When Cd2 Se1 Te1 (P-4m2) (-1.5% equibiaxial strain in (001)) is calculated with bond-order (force field), the volume is 30 Å³/atom. We ran PBE on Co12 La2 P7 (P-6) and found that its lattice constant a is 9.132 Å and its lattice constant c is 3.647 Å. When SnPb3SSe2Te (Pmmm) is calculated with PBEsol, the lattice constant a is 4.307 Å, the lattice constant b is 6.113 Å, the lattice constant c is 8.631 Å, the density is 7.732 g/cm³ and the mean distance to the nearest neighbour is 2.994 Å. When Cu2 H2 O1 S1 (Pm) (uniaxial strain ε = -0.8% along [010]) is calculated with PBE (remark: doubtful), the lattice constant c is 4.443 Å. We ran LDA on Cd4SSe2Te (P3m1) (remark: doubtful: it includes the strain energy of another functional's geometry) and found that its energy of formation is -0.5 eV/atom. We ran PBE on Ca1 Se4 Y2 (Fd-3m) and found that its hole mass (harmonic mean over directions) is 0.684 m_e. We ran r2SCAN+D3(BJ) on Pb2 Se1 Te2 Zn1 (P3m1) (under an applied pressure of 3 GPa) and found that its volume is 27 Å³/atom. We ran PET-OMat-S+D3(BJ) (machine-learned potential) on In2 N7 Sc3 Y2 (R3m) (+1% equibiaxial strain in (0001)) and found that its energy relative to the unstrained cell is 3.137 meV/atom and its mean in-plane stress, positive in tension is 3.962 GPa. When Fe2 Mn1 Pt1 (Pmm2) (uniaxial strain ε = +1.5% along [010]) is calculated with revTPSS, the density of states within about 0.2 eV of the Fermi level is 0.719 states/eV per atom, the spin polarisation near the Fermi level is -39.12 % and the largest spin moment on one atom is 3.439 μB. When Al2 Pt1 Ti1 (Fm-3m) (using the TiNiAl2 cell parameters) is calculated with PBEsol, the net moment is 0.5 μB/atom. We ran SevenNet-l3i5 (machine-learned potential) on Br2 Cu3 O4 Sr2 (I4/mmm) (uniaxial strain ε = -1% along [001]) and found that its energy relative to the unstrained cell is 0.197 meV/atom and its uniaxial stress, positive in tension is -0.333 GPa. We ran r²SCAN on Cd1 Ga2 O6 Zn2 (R3m) and found that its hole mass (harmonic mean over directions) is 1.169 m_e. We ran GFN1-xTB (tight binding) on Ti2Mo2S3Se5 (P3m1) (remark: doubtful: it relaxed to a cell whose proportions differ from the given one's by over 8%) and found that its density of states within about 0.4 eV of the Fermi level is 0.597 states/eV per atom. We ran PBEsol on HfSi2O6 (C222) (at 3 GPa) and found that its lattice constant a is 5.142 Å, its lattice constant b is 9.701 Å, its density is 3.703 g/cm³ and its mean distance to the nearest neighbour is 1.647 Å. We ran PBEsol on Cu1 Ge2 O6 Zn3 (P4mm) (under an applied pressure of 3 GPa) (remark: doubtful) and found that its density of states within about 0.4 eV of the Fermi level is 0.157 states/eV per atom. When Co2 Ta1 (Fd-3m) is calculated with PBEsol, the lattice constant a is 6.636 Å, the density is 13.59 g/cm³, the mean distance to the nearest neighbour is 2.481 Å, the shortest distance from Ta to its first shell of neighbours is 2.751 Å and the longest distance from Ta to its first shell of neighbours is 2.873 Å. In the lab, Co2 Ta1 (Fd-3m) shows a = 6.732 Å (MgCu2 type (C15)). In the lab, Co2 Ta1 (α, MgZn2 type, P63/mmc) shows a density of 12.73 g/cm³ (X-ray density, X-ray diffraction). When InGaAlN3 (P3m1) is calculated with r²SCAN, the mean electron mass is 0.18 m_e. When CuNi3Zn4 (I4/mmm) (+0.8% biaxial strain in the (001) plane) is calculated with PET-OMat-S (machine-learned potential), the volume is 12 Å³/atom. When Nb1 O4 Y1 (Cmmm) is calculated with PET-OMat-S (machine-learned potential), the bulk modulus is 165 GPa. We ran SevenNet-0 (machine-learned potential) on O3 Si1 Zn1 (R32) and found that its bulk modulus is 193 GPa. Measurements on O3 Si1 Zn1 (ilmenite) find a bulk modulus of 216 GPa (K' assumed 4, static compression XRD). We ran PBE on Mo1 Si4 V1 (P2) and found that its lattice constant a is 4.607 Å, its lattice constant b is 12.88 Å, its lattice constant c is 4.613 Å and its β of the conventional cell is 119.9 °. When Fe6 Ga1 Sn1 (P-6m2) is calculated with PET-OMat-S (machine-learned potential), the lowest optical phonon at the zone centre (negative if imaginary) is 117.4 cm⁻¹. When Bi1 Mn2 O6 Sc1 (R3) is calculated with PBEsol, the volume is 11 Å³/atom. When Mo2 Se3 Te1 (P3m1) ((0001)-plane biaxial strain: -2.25%, cell clamped out of plane) is calculated with MACE-MPA-0+D3(BJ) (machine-learned potential), the energy relative to the unstrained cell is 12.47 meV/atom and the mean in-plane stress, positive in tension is -4.447 GPa. We ran PBE on Au1 Se1 (P6_3mc) and found that its density of states within about 0.2 eV of the Fermi level is 0.717 states/eV per atom. We ran revPBE on LuVCd (Fmm2) and found that its density of states within about 0.4 eV of the Fermi level is 0.599 states/eV per atom and its largest spin moment on one atom is 2.627 μB. When As2 O1 Sr4 (I4/mmm) (uniaxial strain ε = +1.5% along [110]) is calculated with PBEsol, the energy relative to the unstrained cell is 1.463 meV/atom and the uniaxial stress, positive in tension is 1.183 GPa. We ran r2SCAN+rVV10 on Sr3ZrHfTiO9 (Amm2) and found that its theoretical smallest direct gap is 3.318 eV. We ran LDA on Cr2 Tl1 (I4/mmm) (uniaxial strain ε = +1% along [001]) and found that its theoretical band gap is 0.0 eV. When Ba4 Hf1 O12 Zr3 (P4/mmm) is calculated with PBEsol, the energy of formation is -3.4 eV/atom. When Ag1 Au3 Pd2 (C2/m) (+0.5% equibiaxial strain in (001)) is calculated with r²SCAN, the volume is 17 Å³/atom. We ran PET-OMat-S (machine-learned potential) on Na1 Nb1 S2 (P6_3/mmc) and found that its volume is 18 Å³/atom. Experiment gives Na1 Nb1 S2 (P63/mmc) a volume of 17.81 Å³/atom (diffraction).